First-principles data

Formula & Space group & Case & Theory & Calculated smallest direct gap [eV] & lab value \\
\hline
AlInP$_{2}$ & No. 115 & - & HSE06@PBE & 2.475 & In0.5Al0.5P (zincblende random alloy, F-43m): smallest direct gap 2.6 eV (film, low-temperature optical absorption) \\
zincblende cadmium telluride & - & +1.5% isotropic strain within the (001) plane & revPBE+D3(BJ) & 0.715 & unstrained CdTe (F-43m): band gap 1.45 eV (bulk) \\
YPS4 & I-4 & - & HSE06@PBE & 3.266 & - \\
Al$_{2}$AsSb & No. 115 & (001) plane strained biaxially by +2%, remaining dimensions unchanged & revPBE & 0.765 & - \\
Ga2AlAs3 & Imm2 & - & PBE0@PBE & 2.324 & - \\
rocksalt barium sulfide & No. 225 & - & DFT (PBEsol) & 2.099 & smallest direct gap 3.94 eV (NaCl type, single crystal, 2 K, direct gap at X point) \\
InSc$_{2}$N$_{3}$ & No. 164 & - & GW (G₀W₀@PBE) & 3.113 & - \\
sphalerite (zinc sulphide) & - & - & HSE06 hybrid DFT & 3.494 & band gap 3.68 eV (cubic, 298 K) \\
alpha-germanium telluride & - & +1% isotropic strain within the (11$\bar{2}$0) plane & RPBE & 0.889 & - \\
rocksaline MoMgN$_{2}$ & - & -2% isotropic strain within the (0001) plane & HSE06@PBE & 2.485 & - \\
AlScN$_{2}$ & No. 123 & [110] axis strained by +3.6%, remaining dimensions unchanged & GW (G₀W₀@PBE) & 1.795 & - \\
zincblende gallium arsenide & - & -1.5% [001] uniaxial strain & DFT (PBEsol) & 0.342 & unstrained GaAs (zincblende, F-43m): band gap 1.43 eV \\
ZnMgSSe & No. 25 & +2.4% isotropic strain within the (010) plane & DFT (PBEsol) & 1.753 & - \\
InNaS$_{2}$ & No. 166 & - & TASK & 3.328 & - \\
ScGa2AlN4 & P-42m & - & DFT-LDA & 2.924 & - \\
In$_{3}$GaN$_{4}$ & No. 166 & - & DFT-LDA & 0.344 & - \\